| Crystal | Symmetry | Case | Functional | Average volume per atom [Å^3/atom] | measured |
|---|---|---|---|---|---|
| BeZn3S3Te | #156 | - | r2SCAN+rVV10 | 20.2 | - |
| CsRb3Tl2In2Te4 | Pm | - | r2SCAN | 43.1 | - |
| wurtzite cadmium selenide | #186 | - | PBEsol | 28.1 | volume = 28.05 Å³/atom (diffraction) |
| WV | Pm-3m | - | PBEsol | 14.2 | - |
| TiSi2-type titanium digermanide | - | uniaxial [001] strain of -1% | PBEsol | 15.4 | unstrained TiGe2 (Fddd): volume = 15.97 Å³/atom (diffraction) |
| CdSn2Se3 | #164 | - | r2SCAN | 25.9 | - |
| BaTiAs2O8 | #147 | - | SevenNet-0 (machine-learned potential) | 15.2 | - |
| HfTa2Al4 | I4/mmm | - | PBEsol | 17.1 | - |
| MgPtPd2 | #123 | +2% biaxial strain parallel to (001) | HSE12s | 15.3 | - |
| CsRbNa2SeTe | #99 | - | PBEsol | 34.6 | - |
| Ni3Ge | #194 | - | BEEF-vdW | 11.6 | - |
| Co2AlSi2 | #164 | - | AM05 | 12.0 | - |
| 1T-hafnium disulphide | - | +1.5% biaxial strain parallel to (0001) | LDA | 21.0 | - |
| titanium monoselenide | #194 | - | HSE06 | 16.7 | volume = 17.06 Å³/atom (diffraction) |
| K2Sb2STe2Se | #1 | - | HSE06 | 37.5 | - |
| LaHS2 | #11 | uniaxial [100] strain of -1% | PBEsol | 21.3 | - |
| double perovskite Ba2ScNbO6 | - | P = 16 GPa | PET-OMat-S (machine-learned potential) | 13.2 | - |
| SnSTe | #164 | - | rVV10 | 28.1 | - |
| CuC4N3 | #46 | - | HSE06+D3 | 14.7 | - |
| TaGa2 | #123 | - | TPSS | 20.4 | - |
| ZrTiSi | #189 | - | r2SCAN+rVV10 | 17.5 | - |
| Sc4SeS5 | #6 | - | vdW-DF2 | 23.8 | - |
| NaPS2 | #15 | - | PET-OMat-S (machine-learned potential) | 22.5 | - |
| B4N2AsP | #6 | - | MACE-MPA-0 (machine-learned potential) | 9.4 | - |